{"formula": "InSn3", "sg": "I4/mmm", "xc": "PET-OMat-S (machine-learned potential)", "atomic volume [Å^3/atom]": 27.8}
{"formula": "diamond-cubic Ge", "xc": "rSCAN", "atomic volume [Å^3/atom]": 22.9, "measured": "volume 22.63 Å³/atom (298 K, diffraction)"}
{"formula": "Al2Cu", "sg": "P-3m1", "xc": "WC", "atomic volume [Å^3/atom]": 14.3, "measured": "Al2Cu (I4/mcm): volume 14.96 Å³/atom (diffraction)"}
{"formula": "AlB2-type B2V", "sg": "P6/mmm", "xc": "PBE", "atomic volume [Å^3/atom]": 7.9, "measured": "volume 7.93 Å³/atom (295 K, diffraction)"}
{"formula": "beta-Sn", "sg": "I4_1/amd", "case": "pressurized to 2 GPa", "xc": "PW91", "atomic volume [Å^3/atom]": 27.8, "measured": "Sn (I41/amd) at ambient pressure: volume 27.05 Å³/atom (diffraction)"}
{"formula": "antifluorite Li2Se", "xc": "PBEsol", "atomic volume [Å^3/atom]": 17.5, "measured": "volume 18.05 Å³/atom (diffraction)"}
{"formula": "L12 InPt3", "xc": "PBEsol", "atomic volume [Å^3/atom]": 15.9, "measured": "volume 15.86 Å³/atom (diffraction)"}
{"formula": "L12 Pt3Sn", "sg": "Pm-3m", "case": "pressurized to 4 GPa", "xc": "r²SCAN", "atomic volume [Å^3/atom]": 16.0, "measured": "Pt3Sn (Pm-3m) at ambient pressure: volume 16.00 Å³/atom (diffraction)"}